Computed values

Formula  Symmetry  Case  Theory  Remark  Result  lab value
Pt2Al3  P-3m1  -  r²SCAN  -  cell parameter a 4.2112 angstrom; lattice parameter c 5.1934 angstrom  a = 4.207, c = 5.173 Å (Ni2Al3 type, powder XRD with LaB6 standard)
TiO<sub>2</sub>/ZrO<sub>2</sub> superlattice (rutile phase, (110) stacking)  -  alternating 1 and 3 cation layers, stress-free, space group Pm, axes of the ideal rutile cell with a ≤ b  r2SCAN+rVV10  not checked against measurements  a-axis lattice constant 4.804 angstrom; cell length b 4.804 angstrom; lattice parameter c 3.210 angstrom; formula unit volume V<sub>fu</sub> 37.03 Å3; maximum lattice angle deviation from 90° 0.7 °  -
TiO<sub>2</sub>/GeO<sub>2</sub> superlattice (rutile phase, (101) stacking)  -  fully relaxed P21/c cell, 1/1 cation-plane repeat, ideal rutile coordinate system  r2SCAN+rVV10  not checked against measurements  a-axis lattice constant 4.474 angstrom; cell length b 4.481 angstrom; lattice parameter c 2.940 angstrom; formula unit volume V<sub>fu</sub> 29.47 Å3; maximum lattice angle deviation from 90° 0.3 °  -
perovskite SrTiO3 with 1 Ba for Sr in 4 formula units  -  (110) film clamped to the lattice of SrRuO3, space group Pmm2, pseudocubic axes a ≤ b  DFT-LDA  not checked against measurements; functionals give different space groups; for one orientation of the dopants  a-axis lattice constant 3.878 angstrom; cell length b 3.878 angstrom; lattice parameter c 3.864 angstrom; formula unit volume V<sub>fu</sub> 58.10 Å3; average cation–anion–cation bond angle between linked octahedra 176.1 °; maximum lattice angle deviation from 90° 0.4 °  -
layered hexagonal polymorph of ZnO (kept unbuckled) with magnesium on 50% of all metal sites and every other basal plane left dopant-free  -  Zn<sub>24</sub>Mg<sub>24</sub>O<sub>48</sub> periodic cell, no epitaxial constraint, relaxed lattice  r²SCAN  not checked against measurements  a-axis lattice constant 3.470 angstrom; lattice constant c 4.274 angstrom  -
LuOs2  P63/mmc  -  r²SCAN  -  cell parameter a 5.2427 angstrom; lattice parameter c 8.7117 angstrom  a = 5.257, c = 8.661 Å (hexagonal Laves C14, MgZn2-type, 300 K, powder XRD)
NaCl-type GaN with 16.7% Mg and 16.7% Hf substitution on the cation sublattice  -  fully relaxed, single Ga<sub>32</sub>Mg<sub>8</sub>Hf<sub>8</sub>N<sub>48</sub> SQS  r2SCAN+rVV10  not checked against measurements  a-axis lattice constant 4.302 angstrom  -
orthorhombic TaNi<sub>2</sub>Te<sub>2</sub>  Pnma, no. 62  cell setting with b < a < c  r²SCAN  without dispersion, so weakly bound layers or chains may lie too far apart  cell parameter a 6.442 angstrom; b-axis length 3.573 angstrom; lattice parameter c 18.037 angstrom  a = 6.488, b = 3.566, c = 17.014 Å (diffraction, on the paper's own axes)
layered hexagonal (held flat) AlN with Ca on 8.33% of the cation sites and Hf on 8.33% of the cation sites  -  stress-free, one quasi-random Al40Ca4Hf4N48 cell  DFT-LDA  not checked against measurements  a-axis lattice constant 3.364 angstrom; lattice constant c 4.242 angstrom  -
TiO<sub>2</sub>/SnO<sub>2</sub> superlattice (rutile phase, (100) stacking)  -  3/3 cation-plane sequence, zero-stress P2 structure, undistorted rutile reference frame  DFT-LDA  not checked against measurements  a-axis lattice constant 4.654 angstrom; cell length b 4.633 angstrom; lattice parameter c 3.067 angstrom; formula unit volume V<sub>fu</sub> 33.07 Å3; maximum lattice angle deviation from 90° 0.1 °  -
Lu-substituted wurtzite Al<sub>0.83</sub>Sc<sub>0.17</sub>N (4.17% cation-site substitution)  -  fully relaxed, single Al<sub>38</sub>Sc<sub>8</sub>Lu<sub>2</sub>N<sub>48</sub> SQS  GGA-PBEsol  not checked against measurements  a-axis lattice constant 3.211 angstrom; lattice constant c 5.021 angstrom  -
AlN, layered hexagonal, buckling suppressed by constraint, B dopant on 16.7% of cation sites  -  film constrained in plane to the (0001) net of the wurtzite phase, equibiaxial strain -3%, alloy modeled by one Al<sub>40</sub>B<sub>8</sub>N<sub>48</sub> SQS  r2SCAN+rVV10  not checked against measurements  a-axis lattice constant 2.928 angstrom; lattice constant c 5.260 angstrom  -
scandium-doped Hf<sub>0.5</sub>Zr<sub>0.5</sub>O<sub>2</sub> in the polar Pca2_1 phase, Sc on 18.8% of cation sites with compensating V_O on 4.69% of O sites  -  fully relaxed, single Hf<sub>13</sub>Zr<sub>13</sub>Sc<sub>6</sub>O<sub>61</sub> SQS  HSE  not checked against measurements; the polar phase is strongly distorted; a more distorted form of the stress-free polar phase is lower  a-axis lattice constant 5.185 angstrom; b-axis length 5.058 angstrom; lattice constant c 5.082 angstrom  -
polar orthorhombic (Pca21) ZrO2 with Ga on 3.12% of the cation sites and F on 1.56% of the anion sites  -  stress-free, one quasi-random Zr31GaO63F cell  r2SCAN+rVV10  not checked against measurements  a-axis lattice constant 5.274 angstrom; b-axis length 5.056 angstrom; lattice constant c 5.079 angstrom  -
cubic K (potassium)  Fm-3m, no. 225  -  RPBE  -  cell parameter a 6.860 angstrom  -
CaCu5-type LaCu<sub>5</sub>  -  -  r²SCAN  -  cell parameter a 5.154 angstrom; lattice parameter c 4.0525 angstrom  a = 5.17, c = 4.12 Å (Zn5Ca type)